Calculated properties

- hexagonal Ga5HO8 in P6_3mc: DFT-r2SCAN average volume per atom 10 Å³/atom
- Sc2Rh5B4 in Fmmm: DFT-r2SCAN CIELAB lightness L* 78, color coordinate a* 0.00, CIE b* 8, chroma C* 8
- InTe in P4/m: r²SCAN+rVV10 calculated energy gap 0.0 eV [experiment: InTe (tetragonal TlSe-type, I4/mcm): band gap 0.4 eV (77 K, scanning tunnelling spectroscopy)]
- monoclinic PtZnGa intermetallic in Cm: DFT-r2SCAN DOS(E_F) (with SOC) 0.35 per eV per atom
- tetragonal lanthanum palladium phosphide (LaPd2P2) in I4/mmm: DFT-r2SCAN imaginary part of the interband dielectric function at 3 eV 11, imaginary part of the interband dielectric function at 5 eV 8.8
- Th2Cd3Pb3 in Pmmm: DFT-r2SCAN average volume per atom 27 Å³/atom
- rhombohedral sodium strontium lead chloride (Na2SrPbCl6) in R3: r²SCAN+rVV10 average volume per atom 28 Å³/atom
- monoclinic GeTe6V in C2/m: r²SCAN+rVV10 germanium electric field gradient (V_zz) -11.1 ×10²¹ V/m², asymmetry parameter of the electric field gradient at Ge 0.10, abs(C_Q) for Ge 52.6 MHz, highest ν_NQR(Ge) 8.76 MHz, vanadium electric field gradient (V_zz) 2.46 ×10²¹ V/m², asymmetry parameter of the electric field gradient at V 0.40
- monoclinic lanthanum ytterbium niobium oxide (La2YbNbO6) in P2_1/c: DFT-r2SCAN opposite-spin valence band edge below the VBM 0.24 eV, opposite-spin conduction band edge above the CBM 0.22 eV
- trigonal CoF2N2 in P-3m1: r²SCAN+rVV10 shortest N–N bond length 1.09 Å, NN Co–F separation 2.05 Å
- orthorhombic lanthanum cobalt carbide (La2CoC4) in Ibam: DFT-r2SCAN ⟨V_Bader⟩(La) 20.6 Å3, ⟨V_Bader⟩(Co) 12.3 Å3, ⟨V_Bader⟩(C) 13.1 Å3
- monoclinic calcium zinc phosphide (CaZnP) in C2/m: DFT-r2SCAN energy offset between the first and second valence bands 0.76 eV
- V3MoFe2 in P4/mmm: DFT-r2SCAN volume magnetization μ_0M 0.23 T, P(E_F) 23 %
- Nb2VPd in P4/mmm: DFT-r2SCAN ⟨V_Bader⟩(Nb) 16.3 Å3, ⟨V_Bader⟩(V) 12.3 Å3, ⟨V_Bader⟩(Pd) 19.4 Å3
- monoclinic zinc indium gallium oxide (Zn3InGaO6) in Cm: DFT-r2SCAN electron effective mass at 2° from the normal to the ab plane 0.24 m₀, m_e* perpendicular to that axis 0.23 m₀
- orthorhombic Mn2Pd3Pt7 intermetallic in Fmmm: DFT-r2SCAN highest spin moment in any atom-centred sphere 4.11 μB
- tetragonal V2FePt intermetallic in P4/mmm: DFT-r2SCAN modulus of elasticity in shear 94.6 GPa, Young's modulus E 248 GPa, Poisson ratio (ν) 0.31, ρ 11.3 g cm⁻³, inverse volume compressibility 217 GPa, universal elastic anisotropy index 1.4
- monoclinic As2CaO8Zr in C2/m: DFT-r2SCAN calcium electric field gradient (V_zz) -3.99 ×10²¹ V/m², asymmetry parameter of the electric field gradient at Ca 0.82, abs(C_Q) for Ca 3.93 MHz, highest ν_NQR(Ca) 0.782 MHz, zirconium electric field gradient (V_zz) -8.62 ×10²¹ V/m², asymmetry parameter of the electric field gradient at Zr 0.35
- orthorhombic magnesium cobalt aluminum oxide (Mg14CoAlO16) in Pmmm: r²SCAN+U modulus of elasticity in shear 127 GPa, Young's modulus E 304 GPa, Poisson ratio (ν) 0.20, ρ 3.82 g cm⁻³, inverse volume compressibility 169 GPa, universal elastic anisotropy index 0.12
- monoclinic H6MnO16S4 in P2_1/c: r²SCAN+U+rVV10 hole effective mass along a 2.0 m₀
- tetragonal MnRh4In3 intermetallic in P4/mmm: DFT-r2SCAN In 5p electron count per atom (filled states) 2.1, normalized first moment of the occupied In 5p projected density of states about E_F -3.98 eV
- orthorhombic ordered Mg0.5Zn0.5Te in Pmc2_1: r²SCAN+rVV10 average volume per atom 31 Å³/atom
- triclinic BaCu2S3SeSi in P1: DFT-r2SCAN average volume per atom 23 Å³/atom
- Sr2IrSn6 in Amm2: DFT-r2SCAN bandgap calculated with spin–orbit coupling (SOC) 0.00 eV
- Ba2CdIrO6 in Fm-3m: DFT-r2SCAN barium electric field gradient (V_zz) 0.36 ×10²¹ V/m², asymmetry parameter of the electric field gradient at Ba 0.00, abs(C_Q) for Ba 2.03 MHz, highest ν_NQR(Ba) 1.01 MHz, cadmium electric field gradient (V_zz) -0.06 ×10²¹ V/m², asymmetry parameter of the electric field gradient at Cd 0.00
- Ba2Y2Mn4O11 in Cmmm: DFT-HSE06 size of the largest magnetic moment inside any manganese atomic sphere 3.24 μB
- rhombohedral lead actinium iron oxide (Pb2AcFeO6) in R3: r²SCAN+U calculated smallest direct gap 1.69 eV, bandgap calculated with spin–orbit coupling (SOC) 1.50 eV
- La8Zn2Si in C2/m: DFT-r2SCAN C46 -1.9 GPa
- tetragonal ordered BaPd2Sb0.5As1.5 in P-4m2: DFT-r2SCAN Ba 5p electron count per atom (filled states) 6.0, normalized first moment of the occupied Ba 5p projected density of states about E_F -13.30 eV, Pd 4d electron count per atom (filled states) 9.3, normalized first moment of the occupied Pd 4d projected density of states about E_F -3.13 eV, Sb 5s electron count per atom (filled states) 1.7, normalized first moment of the occupied Sb 5s projected density of states about E_F -9.44 eV
- monoclinic radium ytterbium silver sulfide (Ra2YbAg5S6) in C2/m: DFT-r2SCAN Bader partial charge averaged over Ag sites 0.34 e, Bader partial charge averaged over Ra sites 1.52 e, Bader partial charge averaged over Yb sites 1.82 e, Bader partial charge averaged over S sites -1.10 e
- orthorhombic GaMg2N4Sb in Pmn2_1: r²SCAN shifted to the HSE06 gap zero-frequency electronic refractive index 2.21, high-frequency dielectric constant 4.87, index of refraction at 589 nm 2.31, static electronic birefringence 0.045, birefringence value (Δn) at λ = 589 nm 0.068, direct-transition absorption onset at α = 1 × 10⁴ cm⁻¹ 2.68 eV
- orthorhombic Mg3AgZn2 intermetallic in Cmmm: DFT-r2SCAN average volume per atom 18 Å³/atom